DFT results

YHBr₂ in P6₃/mmc, (0001) plane strained biaxially by +2.4%, remaining dimensions unchanged | rVV10 (remark: without LO-TO splitting) | highest optical phonon frequency at Γ 985 1/cm
W4Nb3Mo in Cm | SevenNet-l3i5 (machine-learned potential) | incompressibility 244 GPa
NbRhSn in F4̄3m | r²SCAN | mass density 8.914 g cm⁻³ | ⟨dNN⟩ 2.670 Å | length of lattice vector a 6.165 Å | ⟨d⟩ from the Nb site to its 4 NNs 2.670 Å; vs expt.: density 9.06 g/cm³ (AgAsMg type, powder, X-ray density), a = 6.132 Å (MgAgAs type)
Cu4Zn2Sn2SeS7 in Pm | r²SCAN | average bond length from S to its 4 closest atoms 2.347 Å | average bond length from Se to its 4 closest atoms 2.468 Å
Pd₂Ag₂Al in Fmmm | HSE | density of states within about 0.4 eV of the Fermi energy 0.232 states/eV per atom
Ti₃W₂ in R3̄m | SevenNet-0 (machine-learned potential) | volume 16.2 Å3/atom
Ag4Zn2Si2Se5S3 in P1 | PET-OMAD-S (machine-learned potential) | volume 22.2 Å3/atom
HfZrCB in P4/mmm | GGA-PBEsol | elastic modulus C13 90.06 GPa | elastic modulus C33 438.3 GPa | elastic modulus C44 112.5 GPa | ν (Hill average) 0.235 | vL (polycrystal) 6.456 km/s | speed of sound (shear waves, polycrystal) 3.798 km/s
Sr3Mn2O8 in R-3m | PET-OMat-S (machine-learned potential) | elastic modulus C44 28.39 GPa | ω_max(Γ) of the simulation cell 841.7 1/cm | ν (Hill average) 0.319 | vL (polycrystal) 5.177 km/s | speed of sound (shear waves, polycrystal) 2.669 km/s | θD^el 367.1 K
POBr in P4/nmm | vdW-DF-cx | volume 16.1 Å3/atom
NaBiSeTe in R3m | PET-MAD-S 1.6+D3(BJ) (machine-learned potential) (remark: without LO-TO splitting) | highest optical phonon frequency at Γ 157 1/cm
CuZnAs in P6₃mc, (112̄0) plane strained biaxially by +2.4%, remaining dimensions unchanged | r²SCAN | minimum optical phonon frequency ω_min at the Γ point (imaginary modes negative) 40.15 1/cm
BaLaTi₂O₅ in P4/mmm | MACE-MPA-0 (machine-learned potential) | elastic modulus C44 63.55 GPa | ν (Hill average) 0.289 | vL (polycrystal) 6.450 km/s | speed of sound (shear waves, polycrystal) 3.513 km/s | θD^el 486.8 K
LiLa₂CuO₂S₂ in P4̄m2 | DD-PBE0 | calculated bandgap energy 3.49 eV
RuW3CN3 in P-6m2 | HSE12 | density of states within about 0.2 eV of the Fermi energy 0.234 states/eV per atom
copper(II) sulfide (CuS) in P4₂/mmc | MS1 | density of states within about 0.4 eV of the Fermi energy 0.405 states/eV per atom
L12 trititanium aluminide | GGA-PBEsol | density of states within about 0.2 eV of the Fermi energy 0.946 states/eV per atom | mean Fermi velocity ⟨vF⟩ 2.331 10⁵ m/s | VRH shear modulus G 71.41 GPa | Young's modulus (Voigt–Reuss–Hill average) 178.8 GPa | structural energy difference relative to the P63/mmc form 13.75 meV atom⁻¹ | ν (Hill average) 0.252; vs expt.: Ti3Al (P63/mmc): shear modulus 59 GPa, Young's modulus 145 GPa (polycrystal, 298 K, stoichiometric binary), Poisson's ratio 0.31 (polycrystal, 298 K)
Sc₃MgO in Pm3̄m, same cell size and shape as Sc₃ZnO | GGA-PBEsol | intrinsic resistivity at 300 K 20.2 μΩ-cm
SrRu3Ga2 in P6/mmm | DFT-LDA | calculated bandgap energy 0.00 eV
YAlO3 in Pnma, +2.4% uniaxial strain along [100], other dimensions held | rMS-RPBEl | E_strain 5.098 meV atom⁻¹ | uniaxial stress (tension positive) 6.675 GPa
ScHfAl in P4/nmm | HSEsol+SOC | calculated bandgap energy 0.00 eV
CuAl in Pm3̄m, under biaxial strain of +1.6% in the (001) plane | PET-OMat-S (machine-learned potential) | volume 13.2 Å3/atom; vs expt.: unstrained CuAl (C2/m): volume 14.03 Å³/atom (diffraction)
FrCs₃Br₄ in Cmmm, (010) plane strained biaxially by -2.25%, remaining dimensions unchanged | GGA-PBEsol | minimum optical phonon frequency ω_min at the Γ point (imaginary modes negative) 21.42 1/cm | ⟨ε∞⟩ 2.757 | direction-averaged n(0) 1.660
K₂NaBi in P6₃/mmc | r²SCANh | calculated minimum direct band gap 0.684 eV
InAl₄PSb₄ in I4̄ | r²SCAN | electron effective mass m* 0.31 m_0
Hf₂VMoGa₂ in P4̄m2 | r²SCAN+D3(BJ) | density of states within about 0.4 eV of the Fermi energy 0.614 states/eV per atom | mixing enthalpy with respect to P4/nmm HfVGa and P4/nmm HfMoGa -29.38 meV atom⁻¹
Sr₄Ir₄TlCdSi₂ in I4mm | PET-OMat-S (machine-learned potential) | minimum optical phonon frequency ω_min at the Γ point (imaginary modes negative) 32.01 1/cm
Ca₃SnF₂ in Cmcm, under biaxial strain of +0.8% in the (001) plane | r²SCAN | static k value 21.9
Mg₂Zn₂S₃Te in Amm2, at p = 4 GPa | PET-OMat-S (machine-learned potential) (remark: without LO-TO splitting) | highest optical phonon frequency at Γ 408 1/cm
magnesium telluride (MgTe) in R3m | TASK | calculated bandgap energy 4.68 eV; vs expt.: MgTe (phase not stated): band gap 3.5 eV (approximate)
Sn2Cd3SSe4 in R3m, on the lattice of Sn2Ge3SSe4 | r²SCAN (remark: doubtful: it relaxed to a cell whose proportions differ from the given one's by over 8%; without LO-TO splitting) | highest optical phonon frequency at Γ 208 1/cm
ordered Mg₀.₂₅Cd₀.₇₅S in P3m1, -1.5% uniaxial deformation along [0001] | LDA (VWN) | calculated minimum direct band gap 1.277 eV